## ordered In0.5Ga0.5N (space group No. 31), (100) surface plane, 5.0 Å thin film
HSE06@PBE results
calculated smallest valence-to-conduction band gap at the same k-point: 1.636 eV
experiment: In0.5Ga0.5N (alloy, wurtzite, P63mc): band gap = 1.75 eV (film, 295 K, optical absorption)

## Ta2O5 (space group Cmmm), (010) surface, 6.6 Å film
HSE06@PBE results
calculated smallest valence-to-conduction band gap at the same k-point: 4.812 eV
experiment: bulk Ta2O5 (Amm2): band gap = 4.0 eV (powder, diffuse reflectance)

## IrBr3 (space group C2/m), sheet, 1 layer
r²SCAN+D3(BJ) results
calculated smallest valence-to-conduction band gap at the same k-point: 2.181 eV

## TeS3 (space group Im-3m), (111) surface, 9.6 Å film
RPBE results
calculated smallest valence-to-conduction band gap at the same k-point: 0.479 eV

## Sr2HfZrO6 (space group I4/m)
DFT-HSE06 results
calculated smallest valence-to-conduction band gap at the same k-point: 5.585 eV

## ordered In0.5Ga0.5Se (space group No. 160), isolated sheet, 1-layer
PBE+D3(BJ) results
calculated smallest valence-to-conduction band gap at the same k-point: 1.626 eV

## MgZnSe2 (space group P63mc), (10-10) surface, 3.5 Å film
DFT-HSE06 results
calculated smallest valence-to-conduction band gap at the same k-point: 3.597 eV

## wurtzite InP (space group P63mc)
revPBE results
calculated smallest valence-to-conduction band gap at the same k-point: 0.611 eV
experiment: InP (P63mc): band gap = 1.42 eV (nanostructure, 300 K, photoluminescence)

## Zn3S2Se (space group No. 156)
PBE0@PBE results
calculated smallest valence-to-conduction band gap at the same k-point: 3.451 eV

## 3C-SiC (space group F-43m), (110) surface, 12.3 Å film, hydrogen-capped
HSE06@PBE results
calculated smallest valence-to-conduction band gap at the same k-point: 2.769 eV
experiment: bulk SiC (3C, F-43m): smallest direct gap = 6.0 eV (298 K)

## Ge2Bi3SbTe8 (space group No. 6), isolated sheet, number of layers: 2
HSE06@PBE results
calculated smallest valence-to-conduction band gap at the same k-point: 0.869 eV

## Al2CS (space group No. 160)
DFT (LDA) results
calculated smallest valence-to-conduction band gap at the same k-point: 1.759 eV

## ordered SrSe0.5S0.5 (space group No. 123), (110) surface plane, 6.2 Å thin film
DFT (LDA) results
calculated smallest valence-to-conduction band gap at the same k-point: 2.686 eV

## Al3P2As (space group No. 44), (100) surface plane, 5.9 Å thin film
DFT-HSE06 results
calculated smallest valence-to-conduction band gap at the same k-point: 1.177 eV

## ordered In0.2Ga0.4Al0.4P (space group No. 160), (11-20) surface plane, 3.9 Å thin film
DFT-PBEsol results
calculated smallest valence-to-conduction band gap at the same k-point: 2.032 eV

## BiSb3Se3Te3 (space group Cm), sheet, 1 layer
DFT (LDA) results
calculated smallest valence-to-conduction band gap at the same k-point: 0.974 eV

## ordered In0.5Al0.5N (space group No. 156), (11-20) surface plane, 6.6 Å thin film
DFT-PBEsol results
calculated smallest valence-to-conduction band gap at the same k-point: 1.162 eV
experiment: In0.5Al0.5N (alloy, wurtzite, P63mc): optical gap = 2.56 eV (film, sputtered on sapphire, degenerate n-type 10^20-10^21 cm-3, Burstein-Moss shifted)

## α-SnSe (space group Pnma), sheet, 1 layer
DFT (LDA) results
calculated smallest valence-to-conduction band gap at the same k-point: 0.979 eV
experiment: bulk SnSe (orthorhombic layered Pmcn, Pnma): smallest direct gap = 1.05 eV (300 K, polarised white-light reflection/transmission)

## Ge4H, sheet, with F for the outermost H
DFT-HSE06 results
calculated smallest valence-to-conduction band gap at the same k-point: 0.842 eV

## GaIn2As3 (space group No. 119), (100) surface plane, 8.4 Å thin film
DFT-PBEsol results
calculated smallest valence-to-conduction band gap at the same k-point: 0.844 eV

## GeSi3 (space group C2), (100) surface, 10.1 Å film, hydrogen-capped
DFT-PBE results
calculated smallest valence-to-conduction band gap at the same k-point: 0.333 eV

## Cs2BrCl (space group R-3m)
HSE06@PBE results
calculated smallest valence-to-conduction band gap at the same k-point: 5.780 eV

## MgSiAs2, (11-20) surface slab, ~10 Å thick, indexed on the ordered crystal's axes, outermost As replaced by Sb
DFT-HSE06 results
calculated smallest valence-to-conduction band gap at the same k-point: 0.833 eV

## cubic GaN, (110) surface plane, 11.1 Å thin film
DFT-PBEsol results
calculated smallest valence-to-conduction band gap at the same k-point: 1.600 eV
experiment: bulk GaN (zincblende, F-43m): band gap = 3.3 eV (0 K)